Calculated properties

| Crystal | Symmetry | Functional | Remark | Result | lab value |
|---|---|---|---|---|---|
| Au2LaGe2 | I4/mmm | revPBE | - | a-axis lattice constant 4.527 Å; lattice parameter c 10.659 Å | a = 4.422, c = 10.45 Å (ThCr2Si2-type tetragonal, 300 K, powder XRD) |
| CsCl-type IrY | - | GGA-PBE | - | a-axis lattice constant 3.431 Å | a = 3.4 Å |
| CrB | Cmcm | r²SCAN+rVV10 | - | a-axis lattice constant 2.900 Å; b-axis length 7.801 Å; lattice parameter c 2.908 Å | a = 2.969, b = 7.858, c = 2.932 Å (diffraction, on the paper's own axes) |
| barite-type CrBaO4 | - | PBE0 | - | a-axis lattice constant 9.079 Å; b-axis length 5.601 Å; lattice parameter c 7.350 Å | a = 9.103, b = 5.526, c = 7.337 Å (diffraction, on the paper's own axes) |
| perovskite MgNaF3 | Pnma | r2SCAN meta-GGA | - | a-axis lattice constant 5.470 Å; b-axis length 7.600 Å; lattice parameter c 5.306 Å | a = 5.486, b = 7.666, c = 5.361 Å (293 K, powder X-ray diffraction, on the paper's own axes) |
| Al2FeO4 | Fd-3m | r²SCAN+D4 | - | a-axis lattice constant 8.114 Å | a = 8.135 Å (hercynite (spinel)) |
| CuF | F-43m | r²SCAN+D3 | - | a-axis lattice constant 4.757 Å | - |
| A15 Ti3Ir | Pm-3n | optB86b-vdW | - | a-axis lattice constant 4.978 Å | a = 5.008 Å (polycrystal, 295 K, powder XRD) |
| monoclinic GaTe | C2/m | RPBE | it relaxed far from the starting structure | a-axis lattice constant 21.957 Å; b-axis length 4.193 Å; lattice parameter c 12.387 Å; unit cell parameter beta 117.62 degrees | a = 17.404, b = 4.077, c = 10.456 Å (on the paper's own axes) |
| pyrite-type RuS2 | Pa-3 | r²SCAN0 | - | a-axis lattice constant 5.600 Å | a = 5.59 Å (pyrite) |
| AlB2-type LuB2 | - | r2SCAN meta-GGA | - | a-axis lattice constant 3.230 Å; lattice parameter c 3.691 Å | a = 3.239, c = 3.694 Å (hexagonal AlB2 type, powder XRD) |
| zinc-blende AlP | F-43m | vdW-DF2 | - | a-axis lattice constant 5.568 Å | a = 5.47 Å (zincblende, 298 K) |